Task: estimate the r²SCAN+D3 result for caesium hydroxide (CsOH) [Cmc2₁].
Answer: average volume per atom 18.1 Å³ per atom

Task: estimate the r²SCAN+D3 result for tetragonal barium dicarbide.
Answer: average volume per atom 22.9 Å³ per atom

Task: estimate the rVV10 result for spinel-type potassium cadmium cyanide.
Answer: average volume per atom 23.8 Å³ per atom
Measurements on it find a volume of 24.06 Å³/atom (diffraction).

Q: What does RPBE give for TiAl3-type VPt₃?
A: The average volume per atom is 15.3 Å³ per atom.
Measurements on it find a volume of 14.36 Å³/atom (diffraction).

Q: What does MS2 give for C14 HfAl2 [P63/mmc]?
A: The average volume per atom is 16.9 Å³ per atom.

Q: What does RPBE give for Ag1 I3 O9 Pd1 [P1̄] (remark: it relaxed far from the starting structure)?
A: The average volume per atom is 21.1 Å³ per atom.
As measured, it has a volume of 15.61 Å³/atom (173 K, diffraction).

Q: What does PET-OMATPES (a learned potential that was trained on r²SCAN), at its own relaxed structure and not DFT's give for nickel tungsten oxide (NiWO₄) [P2/c]?
A: The average volume per atom is 10.6 Å³ per atom.
Experiment gives it a volume of 10.65 Å³/atom (diffraction).

Q: What does LDA give for europium(III) tungstate (Eu₂W₃O₁₂) [C2/c]?
A: The average volume per atom is 13.2 Å³ per atom.
As measured, Eu2W3O12 (C2/c) has a volume of 13.89 Å³/atom (diffraction).

Q: What does r²SCAN0 give for Zn2SiO4 [R-3]?
A: The average volume per atom is 12.2 Å³ per atom.
In experiments on it, the volume is 12.46 Å³/atom (diffraction).

Task: estimate the r²SCAN result for Mo3Sb7 [Im-3m].
Answer: average volume per atom 22.3 Å³ per atom

Q: What does optB88-vdW give for bismuth tetrathiophosphate (BiPS₄) [Ibca]?
A: The average volume per atom is 24.3 Å³ per atom.
In experiments on BiPS4 (Ibca), the volume is 24.13 Å³/atom (diffraction).

Task: estimate the PET-MAD (a learned potential that was trained on r²SCAN), at its own relaxed structure and not DFT's result for rock-salt lanthanum monosulphide.
Answer: average volume per atom 25.6 Å³ per atom
Experimentally, LaS (Fm-3m) has a volume of 25.08 Å³/atom (diffraction).

Task: estimate the PBE result for HfRh [Pm-3m].
Answer: average volume per atom 17.6 Å³ per atom
Measurements on it find a volume of 16.80 Å³/atom (diffraction).

Task: estimate the PBEsol result for vanadium oxymonochloride (VOCl) [Pmmn].
Answer: average volume per atom 16.1 Å³ per atom
Measurements on it find a volume of 16.44 Å³/atom (diffraction).

Task: estimate the r²SCAN result for IrGe [Pnma].
Answer: average volume per atom 15.7 Å³ per atom
In the lab, it shows a volume of 15.37 Å³/atom (diffraction).

Task: estimate the BEEF-vdW result for BeBr2 [Ibam].
Answer: average volume per atom 30.3 Å³ per atom
Measurements on it find a volume of 26.77 Å³/atom (diffraction).

Task: estimate the r²SCAN+D3 result for MnAl2O4 spinel [Fd-3m] (remark: D3 may have made this false).
Answer: average volume per atom 9.7 Å³ per atom

Task: estimate the LAK result for lead difluoride (PbF₂) [Fm3̄m].
Answer: average volume per atom 17.9 Å³ per atom
Measurements on it find a volume of 17.38 Å³/atom (diffraction).

Q: What does r²SCAN0 give for Swarts reagent (SbF₃) [Ama2]?
A: The average volume per atom is 16.4 Å³ per atom.
Measurements on SbF3 (Ama2) find a volume of 16.76 Å³/atom (diffraction).

Q: What does r²SCAN give for CsCl-type YAg?
A: The average volume per atom is 23.8 Å³ per atom.
In the lab, YAg (Pm-3m) shows a volume of 23.52 Å³/atom (diffraction).

Task: estimate the r²SCAN result for full-Heusler Co₂TiGa.
Answer: average volume per atom 12.3 Å³ per atom
Experimentally, Co2TiGa (Fm-3m) has a volume of 12.50 Å³/atom (diffraction).

Task: estimate the revPBE result for trichromium dicarbide (Cr₃C₂) [Pnma].
Answer: average volume per atom 8.9 Å³ per atom
In the lab, it shows a volume of 8.98 Å³/atom (diffraction).

Q: What does B3LYP give for green phase BaTm₂CuO₅?
A: The average volume per atom is 13.6 Å³ per atom.
In experiments on it, the volume is 13.39 Å³/atom (diffraction).

Q: What does MS2 give for monoclinic potassium ytterbium double tungstate?
A: The average volume per atom is 12.9 Å³ per atom.